ordered PbZr0.5Ti0.5O3 (space group Cm) by r2SCAN -> theoretical smallest direct gap 3.210 eV
Co1 Pd1 (space group P3m1), spin polarization neglected by PBE -> lattice constant a 2.660 Å, lattice constant c 17.02 Å, density 10.53 g/cm³, mean distance to the nearest neighbour 2.537 Å
C1 Ge1 Si1 (space group Imm2), (001) in-plane biaxial strain of +1% by PET-OMat-S (machine-learned potential) -> volume 14.7 Å³ per atom
S4 Sn1 Zr1 (space group P2/m) by LDA -> volume 21.5 Å³ per atom
ordered Hf0.5Ti0.5O2 (space group P21212) by MACE-MPA-0+D3(BJ) (machine-learned potential) -> formation energy -3.47 eV per atom; vs lab value: HfTiO4 (orthorhombic alpha-PbO2 type, disordered, Pbcn): formation enthalpy = -2034 kJ/mol (powder, 298 K, oxide-melt solution calorimetry with tabulated oxide enthalpies)
C5 Hf2 Mo1 Nb2 (space group R-3m) by LDA -> formation energy -0.70 eV per atom
Al1 La2 Mn1 Se6 (space group P4/mmm) by PBEsol -> density 6.066 g/cm³, mean distance to the nearest neighbour 2.611 Å, lattice constant a 4.862 Å, lattice constant c 9.653 Å, mean distance from the Se site to its 2 nearest neighbours 2.425 Å
Al1 Lu4 Nb1 O10 (space group Cc), (001) in-plane biaxial strain of +3% by MACE-MPA-0 (machine-learned potential) -> energy relative to the unstrained cell 13.14 meV/atom, mean in-plane stress, positive in tension 4.775 GPa